Simulation summary

Crystal; Symmetry; System; Functional; Remark; Result; measured
Au4KNb2S8Tl; Pm; -; HSE; -; minimum optical phonon frequency ω_min at the Γ point (imaginary modes negative) -30.29 cm-1; -
Br2CaCl2Rb2; I4/mmm; -; GGA-PBEsol; -; formation energy per atom -2.14 eV atom⁻¹; -
Ga2In3Sb5; Cm; -; r²SCAN; -; cell volume per atom 32.5 Å³ per atom; -
Br4FeRb2; I4/mmm; -; MACE-MPA-0 (machine-learned potential); not the ground state; formation energy per atom -1.31 eV atom⁻¹; -
BRu; I4_1md; -; GGA-PBEsol; -; cell volume per atom 10.0 Å³ per atom; -
GeSi; R-3m; ε_biax = -1.5% in the (0001) plane; PBEsol on HSE06 bands + SOC; -; "300 K electron mobility averaged over x, y and z 980.8 cm²/(V s); electron mobility at 300 K averaged over directions in the strained plane 891.8 cm²/(V s); μ_e,⊥(300 K) along the strain-plane normal 1159 cm²/(V s)"; -
S2Sb3; I4/mmm; -; vdW-DF2; -; cell volume per atom 29.0 Å³ per atom; -
C3Si2Ti; P3m1; under 20 GPa; TM; -; computed lowest direct bandgap 1.240 eV; -
AgCu2I4; P-42m; ε_biax = +1.2% in the (001) plane; GFN1-xTB (tight binding); -; cell volume per atom 33.4 Å³ per atom; -
4H-Ge; P63/mmc; +3.6% biaxial strain in the (11-20) plane; GFN1-xTB (tight binding); -; cell volume per atom 25.6 Å³ per atom; unstrained Ge (Fd-3m): volume 22.63 Å³/atom (298 K, diffraction)
Cs4Li4PoTe3; I4mm; -; rMGGAC; -; computed E_gap 2.98 eV; -
Ta2Si; P-3m1; -1% biaxial strain in the (10-10) plane; r²SCAN; -; "length of lattice vector c 5.376 Å; ρ_calc 12.37 g/cm³; avg. NN distance r_NN 2.531 Å; d_min(Ta–first shell) 2.531 Å; distance from tantalum to the furthest atom in its first coordination sphere 2.864 Å; strain component in the direction normal to (10-10) 1.630 %"; unstrained Ta2Si (I4/mcm): density 13.554 g/cm³ (X-ray)